1. Ba₆Ni₅O₁₅ [R32], O 1s core level: r2SCAN+U binding energy from the valence band top 528.01 eV
2. WSe₂ [P6₃mc]: r2SCAN and r2SCAN+rVV10 electronic permittivity 11.6, ionic permittivity 0.12, refractive index 3.41, birefringence 1.322, reflectance below the gap 0.298, electronic polarisability 11.6 Å³ per formula unit [measured: WSe2 (P63/mmc): refractive index 4.5 (at 589 nm, only one index listed); WSe2 (layered, uniaxial, P63/mmc): size of the birefringence 1.34 (at 1550 nm, optically negative, spectroscopic ellipsometry)]
3. K5Pr4Si4O16F [I-4]: r2SCAN powder d 0.16 pm/V, largest d with pump and harmonic polarised alike 0.21 pm/V, Miller ratio 0.017 pm/V
4. NaY(BH₄)₄ [Cmcm]: r2SCAN nearest neighbours (B–H) 1.20 Å, nearest neighbours (Na–H) 2.27 Å, nearest neighbours (Y–H) 2.29 Å
5. MgZn₄O₅ [P3m1]: r2SCAN + SOC undoped Seebeck coefficient (a, 900 K) -619 μV/K
6. CuPtO₂ [Pmna]: r2SCAN cohesive energy with spin-orbit coupling 4.35 eV/atom
7. Al₂GeO [I4̄2d], hole carriers: r2SCAN + SOC (remark: The undoped crystal's own electrons and holes change the coefficient by 10 μV/K or more up to 10²⁰ per cm³ at 300 K, up to 10²¹ at 600 K and up to 10²¹ at 900 K, and the second set's often at heavier doping and lower temperature too. Those values hang on the overlap, and on giving electrons and holes the same relaxation time. r2SCAN can close a real gap. HSE06 gives these bands no gap) Seebeck coefficient at 300 K (doping 1e+18 per cm³) 11 μV/K, Seebeck coefficient at 300 K (doping 1e+19 per cm³) 11 μV/K, Seebeck coefficient at 300 K (doping 1e+20 per cm³) 14 μV/K, Seebeck coefficient at 300 K (doping 1e+21 per cm³) 21 μV/K
8. fluorite-type SrCl₂, hole carriers: r2SCAN + SOC Seebeck coefficient at 300 K (doping 1e+18 per cm³) 671 μV/K, Seebeck coefficient at 300 K (doping 1e+19 per cm³) 473 μV/K, Seebeck coefficient at 300 K (doping 1e+20 per cm³) 279 μV/K, Seebeck coefficient at 300 K (doping 1e+21 per cm³) 110 μV/K